Calculated properties

Ba3In2O6 (space group I4/mmm) by PET-MAD-S 1.6 (machine-learned potential) → lowest optical phonon at the zone centre (negative if imaginary) 62.34 cm⁻¹
TiZrS4 (space group Imma) by CAM-B3LYP (remark: doubtful: it includes the strain energy of another functional's geometry) → energy of mixing from TiS2 and ZrS2 in the Fd-3m structure 14.24 meV/atom
V2TiBaO8 (space group P-3m1) by r²SCAN+rVV10 → energy of formation -3.0 eV per atom
ZrSe2Cl2 (space group P-1) by PET-OMAD-S+D3(BJ) (machine-learned potential) → energy of formation -1.4 eV per atom
InCu3O2 (space group R-3m), at 10 GPa by GGA-PBEsol → lattice constant a 5.415 Å, density 6.878 g/cm³, mean distance to the nearest neighbour 1.897 Å, change in volume -11.75 %
TlCsSe (space group P4/nmm) by sX-LDA → mean electron mass 0.43 electron masses
Pd2ZrLaSb2 (space group P-3m1) by HSE (remark: without LO-TO splitting) → top optical phonon 177 cm⁻¹
Al2PtCo (space group P2_1) by rVV10 (remark: doubtful: it includes the strain energy of another functional's geometry) → energy of formation -0.7 eV per atom
Ga3InPSb3 (space group P3m1) by r²SCAN → lattice constant a 4.281 Å, lattice constant c 14.20 Å, density 5.307 g/cm³, mean distance to the nearest neighbour 2.606 Å, shortest distance from Sb to its first shell of neighbours 2.634 Å, longest distance from Sb to its first shell of neighbours 2.743 Å
MgZn2SSe2 (space group P3m1), on the lattice of MgCd2SSe2 by r²SCAN → mean distance to the nearest neighbour 2.441 Å, mean distance from the Zn site to its 6 nearest neighbours 2.817 Å
CdLi2SiSe3Te (space group Cm) by DFT-LDA (remark: doubtful: it includes the strain energy of another functional's geometry) → energy of formation -0.7 eV per atom
MgZr2C (space group R-3m), on the lattice of MgTi2C by r²SCAN → resistivity times mean free path, ρλ (along c) 32.88 10⁻¹⁶ Ω m²
AlB5Sb5As (space group Pm) by MGGAC → mean electron mass 0.32 electron masses
ZnSrNBr (space group R-3m) by PET-MAD-S 1.6+D3(BJ) (machine-learned potential) → elastic constant C11 87.33 GPa, elastic constant C12 81.35 GPa, elastic constant C13 36.98 GPa, elastic constant C33 136.2 GPa, elastic constant C44 14.37 GPa
Ca2K2IBr5 (space group Amm2) by PET-OMat-S+D3(BJ) (machine-learned potential) → transverse speed of sound in a polycrystal 1.463 km/s, elastic Debye temperature 152.6 K
Hg4CdMg2S7 (space group R3m), +0.5% biaxial strain in the (0001) plane by r²SCAN → volume 25 Å³ per atom
CsAgAsCl6 (space group C2), +0.5% uniaxial strain along [001] by HSE → volume 35 Å³ per atom
MgRbSbBr6 (space group P312) by PET-OMat-S (machine-learned potential) → lowest optical phonon at the zone centre (negative if imaginary) 28.67 cm⁻¹
Mn2W (space group I4/mmm) by r²SCAN+rVV10 → net moment 1.6 μB per atom
Mg5Se2Te3 (space group I-4m2), +0.8% uniaxial strain along [001] by SevenNet-0 (machine-learned potential) → energy relative to the unstrained cell 0.169 meV/atom, uniaxial stress, positive in tension 0.218 GPa
Al8Rh3Ni (space group Pm-3m) by HSE → density of states within about 0.4 eV of the Fermi level 0.378 states/eV per atom
ZnCsP (space group P-6m2) by r²SCAN → energy of formation -0.5 eV per atom
AlAgTe2 (space group P-4m2) by r²SCAN → bulk modulus 48 GPa
NbV3C2N2 (space group Pmm2) by rVV10 → net moment 0.1 μB per atom
Au2RhY (space group P4/mmm) by r²SCAN → calculated band gap 0.0 eV
Si2Se3O (space group C2) by GGA-PBEsol → volume 23 Å³ per atom
Au2LaSi2 (space group I4/mmm) by PET-MAD-S 1.6 (machine-learned potential) (remark: without LO-TO splitting) → top optical phonon 477 cm⁻¹
NbV2Sb (space group Ama2) by r²SCAN (remark: doubtful) → electron-phonon coupling constant λ 0.397, electrons' mean free path at 300 K 3.206 nm
MgTe (space group F-43m), -2.4% uniaxial strain along [001] by HSE → calculated band gap 3.2 eV [expt.: unstrained MgTe (F-43m): band gap 3.5 eV (quoted in the Experimental column of Table 1)]
Al6P2As3Sb (space group P-4m2) by GGA-PBEsol → bulk modulus 73 GPa
La2CaGeN (space group P4/mmm) by GGA-PBEsol → density of states within about 0.2 eV of the Fermi level 0.460 states/eV per atom, shear modulus (Hill average) 46.62 GPa, Young's modulus (Hill average) 115.6 GPa, elastic constant C11 162.1 GPa, elastic constant C12 34.91 GPa, elastic constant C13 35.51 GPa
SnZr4C2Se (space group P-6m2) by MACE-MPA-0 (machine-learned potential) → elastic constant C44 94.42 GPa, Poisson's ratio (Hill average) 0.249, longitudinal speed of sound in a polycrystal 6.133 km/s, transverse speed of sound in a polycrystal 3.547 km/s, elastic Debye temperature 453.3 K